## RhNiAgIn3 (Amm2), +2% biaxial strain in the (001) plane
r2SCAN results
volume: 17 Å^3/atom

## Cs2LiInCl6 (Fm-3m)
TPSS results
volume: 29 Å^3/atom
experiment: Cs2LiInCl6 (R-3m): volume = 28.02 Å³/atom (diffraction)

## AlOBr (Pmmn)
GW (G₀W₀@PBEsol) results
calculated electronic band gap: 6.7 eV

## Fe3As (P63/mmc)
PBEsol results
E_f: 0.0 eV per atom

## hexagonal InGaO3 (P63/mmc), +1.12% shear strain between [11-20] and [0001]
HSE06 results
mean nearest-neighbour distance: 1.989 angstrom
shortest Ga–neighbor distance in the first coordination shell: 1.918 angstrom
maximum first-shell Ga–neighbour separation r_max: 1.965 angstrom

## Zn6LaSc (P4/mmm)
TM results
calculated electronic band gap: 0.0 eV

## Pd8Al (I4/mmm), at 1.5 GPa
EAM (force field) results
volume: 15 Å^3/atom

## Pb3HfTiMnO9 (P3m1)
PBEsol+DMFT results
calculated electronic band gap: 2.2 eV